Computed values

Task: estimate the optB86b-vdW result for YTaN2O in Ima2, no. 46.
Answer: electron effective mass m* 0.47 m_e

Q: What does DFT-PBEsol give for BaSrAg in I4mm, no. 107 (remark: without LO-TO splitting)?
A: The highest phonon wavenumber at q = 0 (without LO–TO splitting) is 106 cm-1.

Q: What does DFT-PBEsol give for HfMoSi in Ima2, no. 46?
A: The volume per atom is 16.0 Å³/atom.

Q: What does DFT-HSE06 give for Nb2CuC in R-3m (remark: without LO-TO splitting)?
A: The highest phonon wavenumber at q = 0 (without LO–TO splitting) is 662 cm-1.

Task: estimate the DFT-PBEsol result for Nb4VCrC2N4 in Cm, no. 8 ((100) biaxial strain, ε_∥ = +3%, ε_⊥ = 0) (remark: without LO-TO splitting).
Answer: highest phonon wavenumber at q = 0 (without LO–TO splitting) 614 cm-1

Task: estimate the DFT-PBEsol result for Ga4AlN5 in I-4m2, no. 119 (pressurized to 8 GPa) (remark: without LO-TO splitting).
Answer: highest phonon wavenumber at q = 0 (without LO–TO splitting) 794 cm-1

Task: estimate the BEEF-vdW result for LiLa2NbO6 in P21/c (+1.5% shear strain between [001] and [010]).
Answer: energy relative to the unstrained structure 0.584 meV atom⁻¹ and shearing stress (τ) 0.929 GPa

Task: estimate the r2SCAN+D3(BJ)-ATM result for Na2ThCl6 in P-31m, no. 162.
Answer: volume per atom 28.6 Å³/atom

Task: estimate the PET-OMat-S (machine-learned potential) result for MgRh2Zn in Fm-3m.
Answer: volume per atom 14.4 Å³/atom

Task: estimate the rSCAN result for SrLaAu2P2 in P-3m1.
Answer: ΔH_f -1.07 eV atom⁻¹

Q: What does MEAM (force field) give for PdCu2 in C2/m, no. 12?
A: The volume per atom is 12.2 Å³/atom.

Task: estimate the DFT-r2SCAN result for ZnCd4S2Se3 in R3m, no. 160 (-1% biaxial strain parallel to (0001)).
Answer: minimum optical phonon frequency ω_min at the Γ point (imaginary modes negative) 24.48 cm-1

Q: What does DFT-HSE06 give for Ag2In4Ni2Bi3Sb in C2?
A: The density of electronic states g(E) within roughly 0.4 eV on either side of the Fermi level is 0.377 states/eV per atom.

Q: What does DFT-PBEsol give for MoPt3Al2 in P4/mmm, no. 123?
A: The volume per atom is 14.4 Å³/atom.

Q: What does MS-PBEl give for iron monoaluminide (FeAl) in Imma, no. 74 (+2% biaxial strain parallel to (001)) (remark: doubtful: it relaxed to a cell whose proportions differ from the given one's by over 8%)?
A: The density of electronic states g(E) within roughly 0.2 eV on either side of the Fermi level is 0.554 states/eV per atom, the mean magnitude of the group velocity on the Fermi surface is 3.988 10⁵ m/s, the spin polarisation in the vicinity of the Fermi level is -35.18 %, the maximum spin magnetic moment on a single atom is 2.169 Bohr magnetons, the energy relative to the unstrained structure is 9.975 meV atom⁻¹ and the average in-plane stress (σ_xx + σ_yy)/2 (tensile > 0) is 6.113 GPa.
When unstrained FeAl (Pm-3m) is measured, the ordered moment is 0 μB (for Fe).

Task: estimate the TM result for Ga2Sb in P6_3/mmc, no. 194.
Answer: volume per atom 20.6 Å³/atom